{"formula": "CuIn4Rh3", "sg": "P4/mmm, no. 123", "xc": "rev-vdW-DF2", "volume per atom [A^3/atom]": 17}
{"formula": "Ca3F2Sn", "sg": "Cmcm, no. 63", "xc": "PBEsol", "remark": "doubtful", "ε∞ (isotropic average)": 10.82, "directionally averaged long-wavelength refractive index": 3.289}
{"formula": "AlAs2BaO8", "sg": "P-3m1, no. 164", "case": "in the BaAlP2O8 lattice", "xc": "r²SCAN", "avg. NN distance rNN [angstrom]": 1.762, "average As-site bond length (4 nearest neighbors) [angstrom]": 1.651}
{"formula": "Cr5S4", "sg": "I4/m, no. 87", "case": "in the V5S4 lattice", "xc": "LDA", "magnetization M [μ_B/atom]": 0.5}
{"formula": "AsNbPTa", "sg": "Pc, no. 7", "case": "(010) biaxial strain, ε = +1.5%", "xc": "PBEsol", "volume per atom [A^3/atom]": 17}
{"formula": "AlGa3N4", "sg": "Amm2, no. 38", "xc": "r²SCAN", "distance from aluminum to the furthest atom in its first coordination sphere [angstrom]": 1.905}
{"formula": "F6SrW", "sg": "P312, no. 149", "xc": "BEEF-vdW", "VRH shear modulus G [GPa]": 10.72, "Young's modulus E in the Hill approximation [GPa]": 28.60, "elastic constant C11 [GPa]": 32.59, "elastic constant C12 [GPa]": 20.34, "elastic constant C13 [GPa]": 27.39, "elastic constant C33 [GPa]": 61.88}
{"formula": "CoPt", "sg": "Pmma", "xc": "r²SCAN", "magnetization M [μ_B/atom]": 1.3, "experimental value": "CoPt (tetragonal, P4/mmm): saturation moment per atom 1.18 μB (low temperature)"}
{"formula": "rock-salt CHf", "case": "(111) biaxial strain, ε = +3%", "xc": "PBEsol", "remark": "without LO-TO splitting", "highest phonon wavenumber at q = 0 (without LO–TO splitting) [cm^-1]": 419}
{"formula": "NiAs-type STi", "case": "-1.2% strain applied along the [1-100] axis", "xc": "r²SCAN+rVV10", "volume per atom [A^3/atom]": 15, "experimental value": "unstrained STi (P63/mmc): volume 15.18 Å³/atom (diffraction)"}
{"formula": "Pd2Au2Zn", "sg": "I4/mmm", "xc": "PET-OMat-S (machine-learned potential)", "volume per atom [A^3/atom]": 16}
{"formula": "BaGeTe2", "sg": "R-3m", "xc": "PBEsol", "elastic constant C13 [GPa]": 34.41, "elastic constant C33 [GPa]": 69.79, "elastic constant C44 [GPa]": 38.16, "νH": 0.263, "polycrystalline longitudinal sound velocity [km s⁻¹]": 3.537, "polycrystalline transverse sound velocity [km s⁻¹]": 2.005}
{"formula": "Ga3Hg3I3SeTe2", "sg": "P31m, no. 157", "xc": "PBEsol+D4", "bulk modulus [GPa]": 27}
{"formula": "LiTe2Ti", "sg": "P-3m1, no. 164", "xc": "r²SCAN", "formation energy [eV/atom]": -1.0}
{"formula": "Mg2S2Sc2Se3", "sg": "P-3m1, no. 164", "xc": "rVV10", "remark": "without LO-TO splitting", "highest phonon wavenumber at q = 0 (without LO–TO splitting) [cm^-1]": 448}
{"formula": "N6Ta2TiV3", "sg": "P3m1, no. 156", "case": "in the TiTa2Nb3N6 lattice", "xc": "r²SCAN+D3(BJ)", "magnetization M [μ_B/atom]": 0.1}
{"formula": "In2CH2", "sg": "P-3m1, no. 164", "xc": "PET-MAD-S 1.6 (machine-learned potential)", "formation energy [eV/atom]": 0.6}
{"formula": "IRb", "sg": "P6_3/mmc, no. 194", "xc": "PBEsol", "volume per atom [A^3/atom]": 49, "experimental value": "IRb (Fm-3m): volume 49.21 Å³/atom (diffraction)"}
{"formula": "AsBaFe2P", "sg": "I4mm, no. 107", "case": "-0.75% strain applied along the [100] axis", "xc": "HSE06", "electronic DOS in a window of about ±0.2 eV centered on the Fermi energy [states/eV per atom]": 0.309}
{"formula": "BrCs", "sg": "P6_3/mmc, no. 194", "case": "in the CsI lattice", "xc": "rMGGAC", "calculated direct gap Eg,dir [eV]": 5.217, "experimental value": "unstrained BrCs (CsCl type, Pm-3m): band gap 7.3 eV (mostly low-temperature values)"}
{"formula": "Al4As3Ga2Sb3", "sg": "Pmm2, no. 25", "xc": "PET-OMAD-S+D3(BJ) (machine-learned potential)", "Debye temperature ΘD from the average sound velocity [K]": 293.7}
{"formula": "Ag2Al", "sg": "C2/m, no. 12", "xc": "HSE06", "volume per atom [A^3/atom]": 17}
{"formula": "KN3", "sg": "R-3m, no. 166", "case": "shear strain of +4.5% between the [1-100] and [11-20] directions", "xc": "r²SCAN", "remark": "without LO-TO splitting", "highest phonon wavenumber at q = 0 (without LO–TO splitting) [cm^-1]": 2145, "experimental value": "unstrained KN3 (I4/mcm): highest zone-centre phonon 2030 cm⁻¹ (powder, IR spectroscopy)"}
{"formula": "Al3CuMoNb", "sg": "R3m, no. 160", "xc": "PET-OMAD-S (machine-learned potential)", "formation energy [eV/atom]": -0.3}